Simulation summary

rhombohedral perovskite cesium germanium iodide / BEEF-vdW / unit-cell parameter a 8.664 angstrom / unit-cell parameter c 11.216 angstrom [lab value: a = 8.358, c = 10.61 Å (293 K, diffraction)]
bismuth oxyselenide in I4/mmm / r2SCAN / unit-cell parameter a 3.895 angstrom / unit-cell parameter c 12.293 angstrom [lab value: a = 3.88, c = 12.16 Å (tetragonal layered)]
calcite-type vanadium borate / LAK / unit-cell parameter a 4.650 angstrom / unit-cell parameter c 14.687 angstrom [lab value: a = 4.573, c = 14.32 Å (diffraction)]
NaYbP2S6 in P-1 / revPBE+D3 / unit-cell parameter a 6.681 angstrom / unit-cell parameter b 6.939 angstrom / unit-cell parameter c 8.978 angstrom / unit-cell parameter α 88.46 ° / lattice parameter β 87.12 ° / unit-cell parameter γ 89.37 °
A15 niobium-germanium / OFR2 / unit-cell parameter a 5.127 angstrom [lab value: a = 5.17 Å (A15, prepared from the melt, probably Ge-deficient)]
Tl4PbTe3 in I4/mcm / revTPSS / unit-cell parameter a 8.851 angstrom / unit-cell parameter c 13.050 angstrom [lab value: a = 8.841 Å (tetragonal)]
alpha-magnesium bismuthide in P-3m1 / RPBE / unit-cell parameter a 4.763 angstrom / unit-cell parameter c 7.514 angstrom [lab value: a = 4.675, c = 7.416 Å (α (low-temperature), La2O3 type)]
AuIn2 in Fm-3m / BLYP / unit-cell parameter a 6.940 angstrom [lab value: a = 6.51 Å (CaF2 type)]
Ni2B in I4/mcm / MS2 / unit-cell parameter a 4.914 angstrom / unit-cell parameter c 4.223 angstrom [lab value: a = 4.977, c = 4.235 Å (powder XRD)]
Y3Ga5O12 in Ia-3d / RPBE / unit-cell parameter a 12.527 angstrom [lab value: a = 12.27 Å (garnet)]
CeN in Fm-3m / B3LYP / unit-cell parameter a 5.247 angstrom [lab value: a = 5.02 Å (NaCl type)]
tin(IV) fluoride in I4/mmm / rVV10 / unit-cell parameter a 4.145 angstrom / unit-cell parameter c 7.835 angstrom [lab value: a = 4.048, c = 7.93 Å (SnF4 type)]
CsLu7S11 in Cmce / r2SCAN0 / unit-cell parameter a 15.323 angstrom / unit-cell parameter b 13.390 angstrom / unit-cell parameter c 18.822 angstrom [lab value: a = 15.228, b = 13.357, c = 18.777 Å (293 K, diffraction, on the paper's own axes)]
strontium germanate in Pm-3m / HSE06 / unit-cell parameter a 3.797 angstrom
barite-type strontium sulfate / PBE / unit-cell parameter a 8.458 angstrom / unit-cell parameter b 5.463 angstrom / unit-cell parameter c 6.973 angstrom [lab value: a = 8.36, b = 5.352, c = 6.858 Å (diffraction, on the paper's own axes)]
NaCl-type yttrium monosulfide / SCAN / unit-cell parameter a 5.524 angstrom [lab value: a = 5.466 Å (NaCl type)]